Simulation summary

crystal & symmetry & case & experimental value & functional & remark & result \\
\hline
Sc$_3$HfZr$_2$Ni$_6$ & C2/m, no. 12 & biaxial ε$_∥$ = +1%, (001) plane & - & HISS & - & V/N 16.1 Å³/atom \\
CsKRb$_2$Li$_4$Te$_4$ & I4mm, no. 107 & - & - & PBEsol & - & V/N 31.5 Å³/atom \\
TiWNiAl & F-43m & - & - & optB88-vdW & - & V/N 14.4 Å³/atom \\
Al2NP & P-4m2 & -2.4% uniaxial strain along [100], other dimensions held & - & TASK & doubtful: the average over energy may be far from the value at the Fermi level itself, and can even change the other way & electronic DOS in a window of about ±0.2 eV centered on the Fermi energy 0.057 states/eV per atom \\
MgScPt & Cmcm, no. 63 & - & - & r2SCAN & without LO-TO splitting & top zone-centre optical mode 388 1/cm \\
Zn3Mg2STe4 & R3m & - & - & HSE06 & - & ρ 4.533 g/cm3; average nearest-neighbor distance ⟨d$_{NN}$⟩ 2.608 angstrom; lattice parameter a 4.326 angstrom; c 53.38 angstrom; Zn-site bond length averaged over the 4 nearest neighbours 2.633 angstrom \\
BaGaGeF & P4/nmm, no. 129 & - & - & HSE03 & - & computed band gap 0.00 eV \\
rutile germanium dioxide & P4$_2$/mnm, no. 136 & +2% uniaxial deformation along [110] & unstrained GeO2 (rutile-type, P42/mnm): highest zone-centre phonon = 873 cm⁻¹ (300 K, micro-Raman spectroscopy) & PBEsol & without LO-TO splitting & top zone-centre optical mode 800 1/cm \\
ScTiNi$_4$ & F$\bar{4}$3m, no. 216 & - & - & PBEsol & - & lowest q = 0 optical phonon frequency ν$_{opt}$ (minus sign if imaginary) 64.72 1/cm \\
TiRuAs & P$\bar{6}$2m, no. 189 & - & - & MS-PBEl & - & V/N 14.9 Å³/atom \\
hcp zirconium & - & - & volume = 23.28 Å³/atom (diffraction) & EAM (force field) & - & V/N 23.2 Å³/atom \\
PbAlBHfSe$_6$ & R3, no. 146 & - & - & LDA & - & ΔH$_f$ -0.58 eV per atom \\
Ca$_2$AuP & Fm$\bar{3}$m, no. 225 & - & - & PET-OMat-S (machine-learned potential) & - & bulk modulus B 52 GPa \\
La2GaSi2 & P4/mbm & - & - & optPBE-vdW & doubtful: the k-mesh, or the interpolation on it, may be too coarse & electronic DOS in a window of about ±0.2 eV centered on the Fermi energy 0.517 states/eV per atom \\
AgHfNbO$_5$ & C2/c, no. 15 & - & - & r2SCAN & - & lowest q = 0 optical phonon frequency ν$_{opt}$ (minus sign if imaginary) -55.09 1/cm; ε$_∞$ (isotropic average) 3.980; polarization-averaged long-wavelength refractive index 1.995 \\
Ca$_3$Ag$_2$Ga & Cmmm, no. 65 & - & - & WC & - & ΔH$_f$ -0.39 eV per atom \\
Na$_2$LiPSe$_4$ & I$\bar{4}$, no. 82 & - & - & HSE06 & - & computed minimum direct band gap 2.398 eV \\
GeSe$_2$ (germanium diselenide) & Pa$\bar{3}$, no. 205 & cell parameters taken from PbSe$_2$ & unstrained GeSe2 (amorphous): optical gap = 2.24 eV (298 K, approximate) & HSE06 & - & computed band gap 0.97 eV \\
SnPb3Se2Te2 & R3m & - & - & r2SCAN+rVV10 & - & ρ 7.755 g/cm3; average nearest-neighbor distance ⟨d$_{NN}$⟩ 3.111 angstrom; lattice parameter a 4.438 angstrom; c 43.44 angstrom; first-shell ⟨d⟩ at the Pb site 3.153 angstrom \\
MgYCu$_4$ & F$\bar{4}$3m, no. 216 & - & - & r2SCAN & - & λ$_e$-ph 0.255; mean free path l$_e$ of conduction electrons at room temperature 10.38 nm \\
WC-type molybdenum phosphide & - & - & highest zone-centre phonon = 409 cm⁻¹ (single crystal, Raman at room temperature) & vdW-DF-cx & without LO-TO splitting & top zone-centre optical mode 413 1/cm \\
hcp Fe & P63/mmc & +1.5% biaxial strain in the (11-20) plane, other dimensions held & - & HSE06 & without LO-TO splitting & top zone-centre optical mode 308 1/cm \\
WRuNi$_2$ & P4/mmm, no. 123 & - & - & LDA & - & ΔH$_f$ -0.07 eV per atom \\
TiZr$_2$Si$_2$ & P4/mbm, no. 127 & - & - & PBEsol & - & bulk resistivity at room temperature 44.1 μΩ·cm \\